Computed values

With GGA-PBE, we obtain for In2MnSnTe4 (I-42m) (-0.8% biaxial strain in the (001) plane) a net magnetization of 0.00 μB/atom.

With GGA-PBE, we obtain for fluorite-type silica (remark: doubtful: it includes the strain energy of another functional's geometry) a heat of formation of -1.46 eV/atom. Measurements on SiO2 (phase not stated) find a formation enthalpy of -910 kJ/mol (298 K).

Calculations on tantalum nitride (P6$_{3}$/mmc) with GGA-PBEsol yield a heat of formation of -1.49 eV/atom. As measured, TaN (phase not stated) has a formation enthalpy of -252.4 kJ/mol (298 K).

Calculations on SnGe$_{2}$Si$_{2}$ (Cm) with GGA-PBE yield a calculated E$_{g}$ of 0.24 eV.

With HSE06@PBE, we obtain for wurtzite CdTe (P63mc) a calculated lowest direct band-gap energy E$_{dir}$ of 1.372 eV. As measured, CdTe (P63mc) has a band gap of 1.47 eV (film, UV-Vis absorption).

With GGA-PBEsol, we obtain for W$_{3}$Mo$_{5}$N$_{8}$ (P$\bar{6}$m2) (at 5 GPa) a volume of 9.8 Å³ per atom.

Calculations on TiHfCSi (R3m) with TPSS (remark: doubtful: it includes the strain energy of another functional's geometry) yield a heat of formation of -0.78 eV/atom.

Calculations on Ga3Al3PAs5 (P3m1) with DFT-LDA yield an electron effective mass of 0.09 m0.